Within PET-MAD-S 1.6+D3(BJ) (machine-learned potential), CdCu2GeS2Te2 (Fmm2) is found to have an E_form of -0.4 eV atom⁻¹. GaPbBi2 (Fm-3m) was studied in r²SCAN, where its E_form equals 0.2 eV atom⁻¹. Within PET-MAD-S 1.6 (machine-learned potential), ZnAg2BaSb (Imm2) is found to have an E_form of -0.4 eV atom⁻¹. Within r²SCAN+D3(BJ)-ATM, orthorhombic W3Al2O12 is found to have an E_form of -2.6 eV atom⁻¹. Ag2BeGeTe3S (P1) was studied in LDA, where its E_form equals -0.2 eV atom⁻¹. AlSc4SiNO8 (P21/c) was studied in r²SCAN, where its E_form equals -3.4 eV atom⁻¹. Within PET-OMat-S (machine-learned potential), Ga3Mn2 (P-3m1) is found to have an E_form of -0.1 eV atom⁻¹. Hf5W4 (I4/mmm) was studied in r²SCAN, where its E_form equals 0.1 eV atom⁻¹. Co10CuPd (P-6m2) was studied in r²SCAN (remark: doubtful: it includes the strain energy of another functional's geometry), where its E_form equals 0.1 eV atom⁻¹. Within LDA, Pb4SSeTe2 (I4/mmm) (remark: doubtful: it includes the strain energy of another functional's geometry) is found to have an E_form of -0.5 eV atom⁻¹. AuScS2 (R-3m) was studied in r²SCAN+SOC (remark: doubtful: it includes the strain energy of another functional's geometry), where its E_form equals -1.1 eV atom⁻¹. Within PET-OMat-S (machine-learned potential), PtRh6Co (P4/mmm) is found to have an E_form of 0.0 eV atom⁻¹. Within r²SCAN-L, Fe3CrTi4 (P4/mmm) (remark: doubtful: it includes the strain energy of another functional's geometry) is found to have an E_form of -0.2 eV atom⁻¹. Ga5AlAs4Sb2 (P3m1) was studied in PET-OMAD-S (machine-learned potential), where its E_form equals -0.2 eV atom⁻¹. Within LDA, TaSnTiTe6 (P3m1) (remark: doubtful: it includes the strain energy of another functional's geometry) is found to have an E_form of -0.3 eV atom⁻¹. IrRu3WSi5 (P4mm) was studied in MACE-MPA-0 (machine-learned potential), where its E_form equals -0.4 eV atom⁻¹. Sn3Pb3C4Ge2 (Pmm2) was studied in optPBE-vdW (remark: doubtful: it includes the strain energy of another functional's geometry), where its E_form equals 0.9 eV atom⁻¹. TiRu4Ge3 (Pmmm) was studied in GGA-PBEsol, where its E_form equals -0.5 eV atom⁻¹. Lu6UO12 (R-3) was studied in MACE-MPA-0 (machine-learned potential), where its E_form equals -3.8 eV atom⁻¹. Within MACE-MPA-0 (machine-learned potential), NiCoAs (P4/nmm) is found to have an E_form of -0.2 eV atom⁻¹. Cd3Hg2Se4Te (Imm2) was studied in MACE-MPA-0 (machine-learned potential), where its E_form equals -0.4 eV atom⁻¹. AlPd2Eu2 (Fdd2) was studied in PET-OMat-S (machine-learned potential), where its E_form equals -0.8 eV atom⁻¹. In experiments on IrGa (Pm-3m), the formation enthalpy is -86.6 kJ/mol (298 K, direct synthesis calorimetry). Within r²SCAN+D3(BJ), IrGa (P21/c) (remark: doubtful: it includes the strain energy of another functional's geometry) is found to have an E_form of -0.4 eV atom⁻¹. MoAl5 (P321) was studied in HSE06, where its E_form equals -0.3 eV atom⁻¹.